Experimentally, RuAl (Pm-3m) has a volume of 13.39 Å³/atom (diffraction).
Q: What does GGA-PBE give for RuAl in P2₁3, #198?
A: The mean atomic volume is 14.1 Å³/atom.